DFT results

1. orthorhombic AgB₃O₅ [#33]: DFT (r2SCAN) electron band mass 0.95 m_0
2. tetragonal calcium copper oxychloride [#139]: DFT (r2SCAN) electron band mass 1.30 m_0
3. monoclinic CsCr₅Se₈ (cesium chromium selenide) [#12]: DFT (r2SCAN) electron band mass 1.40 m_0
4. monoclinic MgCdCl₄ (magnesium cadmium chloride) [#12]: r²SCAN+rVV10 electron band mass 0.45 m_0
5. triclinic C₂H₃N₃O₄SZn [#2]: r²SCAN+rVV10 electron band mass 16.00 m_0
6. triclinic C₃₅H₃₃NO₄S [#1]: r²SCAN+rVV10 electron band mass 33.00 m_0
7. triclinic C₈H₃₆N₄O₁₆P₄ [#2]: r²SCAN+rVV10 electron band mass 0.86 m_0
8. triclinic C₄H₁₀N₈O₆ [#2]: r²SCAN+rVV10 electron band mass 32.00 m_0
9. monoclinic C₃H₄KN₃O₄ [#12]: r²SCAN+rVV10 electron band mass 5.00 m_0
10. orthorhombic Na₂NiPdF₈ (sodium nickel palladium fluoride) [#65]: r²SCAN+U electron band mass 7.80 m_0
11. Eu2(C4O4)2(C2O4)·4H2O [P21/c]: r²SCAN+rVV10 electron band mass 18.00 m_0
12. HfNF [R-3m]: DFT (r2SCAN) electron band mass 0.96 m_0
13. orthorhombic KNaP₃ (potassium sodium phosphide) [#69]: DFT (r2SCAN) electron band mass 0.36 m_0
14. orthorhombic tungsten difluoride dioxide [#26]: r²SCAN+rVV10 electron band mass 0.85 m_0
15. rhombohedral BaZr₄(PO₄)₆ [#148]: DFT (r2SCAN) electron band mass 9.50 m_0
16. Na4WO2N2 [P-1]: DFT (r2SCAN) electron band mass 0.69 m_0
17. trigonal Rb₃KFe₂O₈ (rubidium potassium iron oxide) [#164]: r²SCAN+U electron band mass 5.90 m_0
18. triclinic vanadyl difluoride [#1]: r²SCAN+U electron band mass 15.00 m_0
19. NpHS [P-6m2]: DFT (r2SCAN) electron band mass 0.33 m_0
20. KNa3Br4 [Cmmm]: r²SCAN+rVV10 electron band mass 0.35 m_0
21. HgV2O2F8 [P-1]: r²SCAN+rVV10 electron band mass 5.00 m_0
22. spinel CuIn₅S₈: DFT (r2SCAN) electron band mass 0.14 m_0; vs measured: CuIn5S8 (alloy, Fd-3m): electron mass 0.2 m_e (fit to temperature-dependent Hall data)
23. monoclinic C₁₃H₁₂ClNO [#4]: r²SCAN+rVV10 electron band mass 3.30 m_0
24. monoclinic InNbCl₆ (indium niobium chloride) [#12]: r²SCAN+rVV10 electron band mass 2.70 m_0